Computed values

We ran DFT-PBEsol on chalcopyrite copper indium sulfide (I-42d, No. 122) (-1.5% biaxial strain parallel to (001)) and found that its atomic volume is 21 Å3/atom. Experimentally, unstrained CuInS2 (I-42d) has a volume of 21.20 Å³/atom (diffraction).
We ran DFT (LDA) on Ca4SSe3 (Pmmm, No. 47) (remark: doubtful: it includes the strain energy of another functional's geometry) and found that its enthalpy of formation is -2.1 eV atom⁻¹.
We ran DFT-PBEsol on SnPb2MgTe4 (C2/m, No. 12) (remark: doubtful) and found that its relative permittivity εr (electronic contribution, averaged over directions) is 25.70, its average κL at room temperature is 1.312 W/(m K), its isotropic average of the lattice thermal conductivity tensor at room temperature in the absence of isotopic disorder is 1.315 W/(m K) and its zero-frequency electronic refractive index (directional average) is 5.069.
When AlGaIn2Sb3As (P1, No. 1) (-1% biaxial strain parallel to (001)) is calculated with DFT-PBEsol (remark: without LO-TO splitting), the maximum zone-center phonon frequency (no LO-TO splitting) is 331 cm⁻¹.
We ran rev-vdW-DF2 on AuScF4 (P4/mmm, No. 123) and found that its atomic volume is 13 Å3/atom.
When Ni7Mn (Fm-3m, No. 225) is calculated with MACE-MPA-0 (machine-learned potential) (remark: without LO-TO splitting), the maximum zone-center phonon frequency (no LO-TO splitting) is 284 cm⁻¹.
When InCuPd2 (P4/mmm, No. 123) is calculated with vdW-DF-cx, the calculated energy gap is 0.0 eV.
We ran DD-r2SCANH on rubidium iodate (R3m, No. 160) (with the lattice vectors of CsIO3) and found that its calculated energy gap is 6.3 eV. Experiment gives unstrained RbIO3 (R3m) a band gap of 4.0 eV (powder).
When SnGe2SiO8 (Cmmm, No. 65) is calculated with DFT-PBEsol, the enthalpy of formation is -1.9 eV atom⁻¹.
When Au2ThRb2Se4 (C2/m, No. 12) is calculated with DFT (r2SCAN) (remark: doubtful), the relative permittivity εr (electronic contribution, averaged over directions) is 6.149 and the zero-frequency electronic refractive index (directional average) is 2.480.
When In2YRbBr6 (R3, No. 146) is calculated with DFT (r2SCAN), the single-crystal elastic constant C44 is 4.68 GPa.
We ran DD-RSH-CAM on GaBiO3 (R3c, No. 161) (with the lattice vectors of BiAlO3) and found that its calculated energy gap is 4.7 eV.
We ran DFT-PBEsol on SrCd2O3 (P-3m1, No. 164) and found that its calculated minimum direct band gap is 0.852 eV.
We ran DFT (r2SCAN) on InMo2C (P-6m2, No. 187) and found that its bulk resistivity at room temperature is 40 uOhm cm.
We ran hybrid DFT (HSE06) on wurtzite CdS (P63mc) (+2% uniaxial strain along [0001], other dimensions held) and found that its calculated energy gap is 2.1 eV. In experiments on unstrained CdS (wurtzite, P63mc), the band gap is 2.42 eV (at Γ).
When Ru2TiGe (Fm-3m, No. 225) is calculated with DFT-PBEsol, the enthalpy of formation is -0.7 eV atom⁻¹.